Formula	Symmetry	System	Method	Remark	Result	measured
ordered Pt$_{2}$Ge$_{0.5}$Si$_{0.5}$	No. 187	-	WC	-	DOS within ~0.2 eV of E$_{F}$ 0.422 states/eV per atom	-
Ga$_{2}$AlAs$_{3}$	No. 44	+2% equibiaxial strain in (001)	GLLB-SC	-	electron effective mass 0.07 m_e	-
ordered Ga$_{0.8}$Al$_{0.2}$P	No. 44	-0.5% equibiaxial strain in (010)	GFN1-xTB (tight binding)	-	average volume per atom 22.1 Å³ per atom	-
BaPbHf$_{2}$O$_{6}$	No. 123	-	DFT (r2SCAN)	doubtful: it includes the strain energy of another functional's geometry	formation energy -3.27 eV/atom	-
ScNbO$_{4}$	No. 119	-	DFT (PBEsol)	without LO-TO splitting	maximum zone-center phonon frequency (no LO-TO splitting) 655 1/cm	-
InGaSe2	I222	+3.6% biaxial strain in the (001) plane	DFT (PBEsol)	-	average volume per atom 25.5 Å³ per atom	-
NbWS2Te2	P-6m2	+0.75% shear strain between [11-20] and [0001]	r²SCAN+rVV10	-	DOS within ~0.2 eV of E$_{F}$ 0.774 states/eV per atom; strain energy E$_{s}$ 0.067 meV atom⁻¹; σ$_{shear}$ 0.117 GPa	-
Si$_{5}$NbC$_{3}$N$_{3}$	No. 156	-	DFT (r2SCAN)	doubtful: it includes the strain energy of another functional's geometry	formation energy -0.05 eV/atom	-
CdS	No. 187	-	PBE+D3(BJ)	-	DOS within ~0.4 eV of E$_{F}$ 0.177 states/eV per atom; relative energy vs. the sphalerite-type polymorph 267.4 meV atom⁻¹	-
InTe	-	sheet	DFT (PBE)	-	calculated min. direct gap 1.798 eV	-
FeCoPtNi	No. 47	+0.8% equibiaxial strain in (010)	optB88-vdW	-	net spin moment 1.40 μB per atom	unstrained Fe0.25Co0.25Ni0.25Pt0.25 (alloy, Fm-3m): saturation moment per atom 1.456 μB (50 K, isothermal magnetization curve)
1T-TiSe2	P-3m1	at 3 GPa	optB88-vdW	without LO-TO splitting	maximum zone-center phonon frequency (no LO-TO splitting) 300 1/cm	-
BaSrTa$_{2}$O$_{6}$	No. 123	-	DFT (PBEsol)	-	average volume per atom 13.3 Å³ per atom	-
Ag14Co2O9	P-3	-	PBE+U	-	average volume per atom 15.3 Å³ per atom	-
Ba$_{2}$ZnReO$_{6}$	No. 225	-	DFT (r2SCAN)	-	calculated energy band gap 0.00 eV	-
KNaTa2O6	P4/mmm	+2.4% biaxial strain in the (110) plane	DFT (PBE)	-	average volume per atom 13.2 Å³ per atom	-
Fe$_{2}$PtPd	No. 47	-	DFT (PBEsol)	-	DOS within ~0.2 eV of E$_{F}$ 0.645 states/eV per atom; mean carrier speed at the Fermi energy 4.468 10⁵ m/s; spin polarization P close to the Fermi level -44.76 %; maximum atom-resolved spin moment 2.843 Bohr magnetons	-
SrInVO$_{4}$	No. 107	7.5 GPa	DFT (PBEsol)	-	DOS within ~0.2 eV of E$_{F}$ 0.452 states/eV per atom; spin polarization P close to the Fermi level 37.22 %; maximum atom-resolved spin moment 0.489 Bohr magnetons	-
InGaPAs	No. 160	+2.4% equibiaxial strain in (0001)	GFN1-xTB (tight binding)	without LO-TO splitting	maximum zone-center phonon frequency (no LO-TO splitting) 311 1/cm	-
CoB	No. 194	-	LAK	-	DOS within ~0.2 eV of E$_{F}$ 0.204 states/eV per atom; mean carrier speed at the Fermi energy 4.678 10⁵ m/s	-
ordered W$_{0.5}$Mo$_{0.5}$Se$_{2}$	-	nanosheet, both in-plane lattice constants changed by -2%	hybrid DFT (HSE06)	-	electron affinity 3.53 eV	-
KTaS3	R3m	at 8 GPa	DFT (r2SCAN)	-	dilatation ΔV/V -9.668 %	-
Cd$_{2}$MgSe$_{3}$	No. 156	+3% uniaxial deformation along [1$\bar{1}$00]	PET-OMAD-S (machine-learned potential)	-	average volume per atom 27.7 Å³ per atom	-
CuInSn$_{2}$O$_{6}$	No. 38	-	HSE03	-	calculated energy band gap 0.00 eV	-
Tl$_{2}$PbSe$_{3}$	No. 12	-	PET-OMAD-S (machine-learned potential)	-	average volume per atom 27.0 Å³ per atom	-
BiGaO3	P63/mmc	-	mBJ	-	electron effective mass 0.41 m_e	-
strontium hafnium ruthenium oxide (Sr₂HfRuO₆)	P4/mmm	-0.8% biaxial strain in the (100) plane	SevenNet-0 (machine-learned potential)	-	average volume per atom 13.3 Å³ per atom	-
Nb$_{4}$NiSi	No. 124	-	DFT (PBEsol)	-	calculated energy band gap 0.00 eV	band gap 0 eV (a metal, no gap)
In$_{2}$CO	No. 156	-	optB88-vdW	-	formation energy -0.17 eV/atom	-
ordered HgTe$_{0.5}$S$_{0.5}$	No. 166	-	DFT (PBEsol)	-	density ρ 9.802 g cm⁻³; mean nearest-neighbour (NN) spacing 2.829 angstrom; length of lattice vector a 4.034 angstrom; c-axis lattice parameter 20.23 angstrom; average Hg-site bond length (6 nearest neighbors) 2.878 angstrom	-
ordered NbAs$_{0.125}$P$_{0.875}$	No. 5	+0.75% equibiaxial strain in (001)	PET-MAD-S 1.6 (machine-learned potential)	-	strain energy E$_{s}$ 2.064 meV atom⁻¹; mean biaxial stress (tension positive) 2.736 GPa	-
HfTe2	P-3m1	+2% biaxial strain in the (0001) plane	rev-vdW-DF2	without LO-TO splitting	maximum zone-center phonon frequency (no LO-TO splitting) 173 1/cm	-